* TiTaMoAl (F-43m): EAM (force field) volume per atom 17.5 A^3/atom
* Hf2ScCu3Al6 (C2/m): r2SCAN+SOC volume per atom 15.9 A^3/atom
* W3VSi2C6 (P3m1): PET-MAD-S 1.6 (machine-learned potential) volume per atom 11.6 A^3/atom
* WO2F2 (Cmcm): rVV10 volume per atom 13.0 A^3/atom
* CaPd2AgZn2 (P-3m1): BEEF-vdW volume per atom 19.3 A^3/atom
* cristobalite-type AlPO4 (I-4): GGA-PBEsol volume per atom 15.8 A^3/atom [expt.: AlPO4 (P3121): volume = 12.89 Å³/atom (diffraction)]
* YPd2Sn (Fm-3m): PET-OMAD-S (machine-learned potential) volume per atom 18.7 A^3/atom [expt.: volume = 18.96 Å³/atom (diffraction)]
* Ga2Al2BP5 (R3m), +1% (10-10) biaxial strain: PET-OMat-S+D3(BJ) (machine-learned potential) volume per atom 18.7 A^3/atom
* Sr2Lu2Cu2Se3S3 (Cm): GGA-PBEsol volume per atom 21.6 A^3/atom
* cubic potassium hexahydridosilicate (Fm-3m): GGA-PBEsol volume per atom 12.4 A^3/atom
* PdNiGe (P4/nmm), +0.5% uniaxial strain along [001]: SevenNet-l3i5 (machine-learned potential) volume per atom 13.9 A^3/atom
* Sc2ZrInN (P4/mmm): HSE volume per atom 17.7 A^3/atom